Computed values

We ran rVV10+SOC on a two-dimensional crystal of chromium selenide bromide (CrSeBr) [P3m1, trigonal] (3 monolayers) and found that its largest spin moment on one atom is 3.020 μB and its largest orbital moment on one atom, in size is 0.003 μB. When a Ga-for-Ge substitution in Sc4Ir7Ge6 [Im-3m, cubic] (site fraction 1/12) is calculated with MS-B86bl (remark: doubtful: it includes the strain energy of another functional's geometry), the substitution energy is 0.3 eV. We ran r²SCAN on a neutral Tc vacancy (6-fold site) in Tc2P3 [C2/m, monoclinic] (in the phosphorus-rich limit, using a cell of 30 atoms) and found that its formation energy is 1.8 eV. We ran r²SCAN on Ge5Si7 [P2, monoclinic] and found that its lattice constant a is 5.535 Å, its lattice constant b is 5.534 Å and its lattice constant c is 8.731 Å. When a neutral Se antisite on the Ag site in YAgSeTe [Cmm2, orthorhombic] (32-atom supercell, referenced to the pure elements) is calculated with PET-MAD-S 1.6 (machine-learned potential), the formation energy is 0.7 eV. We ran GAM on Ga5PAs3Sb [R3m, rhombohedral] (remark: doubtful: it includes the strain energy of another functional's geometry) and found that its formation energy is -0.2 eV per atom. When a Cu-for-Zn substitution in Cd2ZnSSe2 [Cmc21, orthorhombic] (site fraction 1/6) is calculated with r²SCAN, the lattice constant a is 12.50 Å, the lattice constant b is 7.181 Å, the lattice constant c is 6.757 Å, the mean distance from the doped site to its 4 nearest neighbours is 2.360 Å and the change in volume per atom is -0.526 %. We ran GGA-PBEsol on YTiIr2Al [I-4m2, tetragonal] and found that its lowest optical phonon at the zone centre (negative if imaginary) is 104.6 cm⁻¹. When a Sr-for-Ca substitution in CaPdO3 [P6322, hexagonal] (site fraction 1/6) is calculated with HSE, the calculated widest gap near the Fermi level is 3.268 eV and the calculated gap between filled and empty levels is 3.268 eV. We ran HSE on the In2Al2PSb3(010) surface [Cm, monoclinic] (4.4 Å thick) and found that its surface energy is 0.4 J/m². When the CaBi2O6(11-20) surface [P-31m, trigonal] (11.1 Å thick) is calculated with r²SCAN, the ionization energy is 7.5 eV. We ran GGA-PBEsol on FePt3 [P4/mmm, tetragonal] and found that its density of states within about 0.4 eV of the Fermi level is 0.931 states/eV per atom and its largest spin moment on one atom is 3.297 μB. Experimentally, FePt3 (Pm-3m) has an ordered moment of 3.3 μB (for Fe, neutron diffraction).